{"formula": "(010)-oriented orthorhombic Ba2Au2Sn surface", "sg": "Immm", "case": "9.6 Å thick layer", "xc": "DFT-r2SCAN", "remark": "doubtful", "density of states within about 0.2 eV of the Fermi level [states/eV per atom]": 0.312}
{"formula": "(101)-oriented tetragonal Sr3Ca4 surface", "sg": "I4/mmm", "case": "9.0 Å thick layer", "xc": "SCAN+rVV10", "work function [eV]": 2.80}
{"formula": "CsCl-type RuSi", "sg": "Pm-3m", "case": "Cr substituting for Ru, 1 in 16", "xc": "TASK", "remark": "doubtful", "density of states within about 0.4 eV of the Fermi level [states/eV per atom]": 0.167}
{"formula": "tetragonal NaBaAgSnSe4", "sg": "I-4", "xc": "DFT-HSE06", "calculated band gap [eV]": 1.70}
{"formula": "ScPd7As2", "sg": "I4/mmm", "xc": "PET-OMat-S (machine-learned potential)", "volume [Å³/atom]": 16.7}
{"formula": "(100)-oriented tetragonal ordered In0.5Al0.5Sb surface", "sg": "P-4m2", "case": "20.2 Å thick layer", "xc": "DFT-r2SCAN", "ionization potential [eV]": 4.82}
{"formula": "tetragonal MgIn2GeN4", "sg": "I-42m", "case": "Zn_Mg, 1 out of 4", "xc": "DFT-HSE06", "calculated widest gap near the Fermi level [eV]": 1.889, "calculated gap between filled and empty levels [eV]": 1.889}
{"formula": "Cu2Pd3O8", "sg": "Imm2", "xc": "DFT-r2SCAN", "remark": "doubtful: the cells may differ in a second way, such as a distortion that only some of them made, so their differences needn't come from the stated change", "bulk modulus [GPa]": 118}
{"formula": "hexagonal Mg3Pt3Zn2", "sg": "P63/mcm", "case": "Ga_Zn, 1 out of 8", "xc": "DFT-HSE06", "remark": "doubtful", "substitution energy [eV]": -0.17}
{"formula": "Zn4Al", "case": "(10-11) film, approx. thickness: 10 Å, orientation: {733} (parent cubic basis), substitution: Ag for outermost Zn", "xc": "DFT-HSE06", "work function [eV]": 4.20}
{"formula": "cubic ZrV2O7", "sg": "Pa-3", "case": "Ta_V, 1 out of 8", "xc": "DFT-HSE06", "calculated widest gap near the Fermi level [eV]": 4.136, "calculated gap between filled and empty levels [eV]": 4.136, "expt.": "undoped ZrV2O7 (Pa-3): optical gap = 2.05 eV (ceramic, 298 K, UV-vis absorption)"}
{"formula": "MnCO3", "sg": "P2/c", "xc": "PET-OMat-S+D3(BJ) (machine-learned potential)", "remark": "not the ground state", "volume [Å³/atom]": 10.9, "expt.": "MnCO3 (R-3c): volume = 10.29 Å³/atom (295 K, diffraction)"}
{"formula": "monoclinic Nb7S12", "sg": "C2/m", "case": "sheet, 1-layer", "xc": "rev-vdW-DF2", "work function [eV]": 6.19}
{"formula": "(110)-oriented monoclinic TiV5 surface", "sg": "C2/m", "case": "7.3 Å thick layer", "xc": "DFT-r2SCAN", "work function [eV]": 3.84}
{"formula": "orthorhombic Na2Ga2GeS6", "sg": "Fdd2", "case": "neutral Vac_Ga, 44-atom supercell, elemental reference states", "xc": "DFT-PBEsol", "formation energy [eV]": 3.90}
{"formula": "(100)-oriented monoclinic Ag2Al2SSe3 surface", "sg": "C2", "case": "10.8 Å thick layer", "xc": "TASK", "calculated band gap [eV]": 2.96}